Calculated properties

Na3CoPt2Sn3 intermetallic (space group No. 189)
functional: r2SCAN+rVV10
atomic volume: 20 Å³ per atom

silver zinc gallium oxide (AgZn2GaO4) (space group No. 121)
functional: hybrid DFT (HSE06)
atomic volume: 13 Å³ per atom

Nb6Si5 (space group Ccce)
functional: DFT (r2SCAN)
atomic volume: 17 Å³ per atom

radium rhodium hydride (Ra2RhH6) (space group No. 225)
functional: DFT (r2SCAN)
atomic volume: 16 Å³ per atom

ZnAl2P2S (space group No. 29)
functional: DFT (r2SCAN)
atomic volume: 20 Å³ per atom

K3Sr2Ca2Bi3F20 (space group Amm2)
functional: DFT (r2SCAN)
atomic volume: 16 Å³ per atom

calcium magnesium titanium oxide (Ca2MgTiO5) (space group No. 46)
functional: SCAN
atomic volume: 12 Å³ per atom

Mg5Cd3InSe9 (space group P1)
functional: HSEsol
atomic volume: 27 Å³ per atom

sodium hexafluoroniobate (space group No. 148)
functional: DFT (r2SCAN)
atomic volume: 17 Å³ per atom

silver(I) sulfide (space group No. 214)
functional: r2SCAN+rVV10
atomic volume: 19 Å³ per atom
expt.: Ag2S (P21/c): volume 18.93 Å³/atom (diffraction)

TaCu3Po3Se (space group No. 8)
functional: DFT (r2SCAN)
atomic volume: 27 Å³ per atom

vanadium cobalt boride (VCoB) (space group No. 62)
functional: DFT (PBEsol)
atomic volume: 9 Å³ per atom